First-principles data

Compound	Space group	Case	experimental value	Method	Remark	Result
PtS (platinum sulfide)	P42/mmc	(101) face, 9.0 Å thick film	-	r2SCAN	-	surface formation energy 0.9 J/m²
W2Ag intermetallic	Fmmm	(001) face, 20.8 Å thick film	-	r2SCAN+rVV10	-	density of states within about 0.2 eV of the Fermi energy 0.702 states/eV per atom
orthorhombic MgGeN2	Pna21	(100) surface, 13.9 Å film	MgGeN2 (Pna21): band gap = 4.28 eV (film, optical transmittance)	LDA	-	computed VBM–CBM gap 1.3 eV
Ba3Zn3P2TeO14	P321	-	-	PBEsol+D3(BJ)	doubtful: it includes the strain energy of another functional's geometry	E_form -2.3 eV per atom
AgBiPCl	-	sheet, with +1% equibiaxial strain applied in the sheet plane	-	LAK	doubtful	electron affinity 3.5 eV
Ge3Si5	P3m1	neutral Ge(i), Si-rich environment, 32 atoms per supercell	-	MACE-MPA-0 (machine-learned potential)	-	defect formation enthalpy ΔHf 2.9 eV
PbSiAs2	R3m	sheet, 3 layers thick	-	optB86b-vdW	doubtful	E_vac − EF 3.7 eV
Hg3B2O6	R-3c	sheet, 2 layers thick	-	PBE+D3(BJ)	-	IP 6.6 eV
Rb2CaHfSe4 (rubidium calcium hafnium selenide)	C2/m	(010) face, 8.1 Å thick film	-	LDA	-	IP 4.6 eV
VOTe	Cmmm	(100) surface, 6.4 Å film	-	SevenNet-0 (machine-learned potential)	-	surface formation energy 0.1 J/m²
SeS	P2	neutral S vacancy (next to 2 Se), 24-atom cell, Se-rich	-	MACE-MPA-0+D3(BJ) (machine-learned potential)	doubtful: it relaxed to a cell whose proportions differ from the given one's by over 8%	defect formation enthalpy ΔHf 0.7 eV
zincite (ZnO)	-	(10-10) face, 5.6 Å thick film	ionisation energy = 7.82 eV ((10-10) face)	HSE06@PBE	-	IP 7.4 eV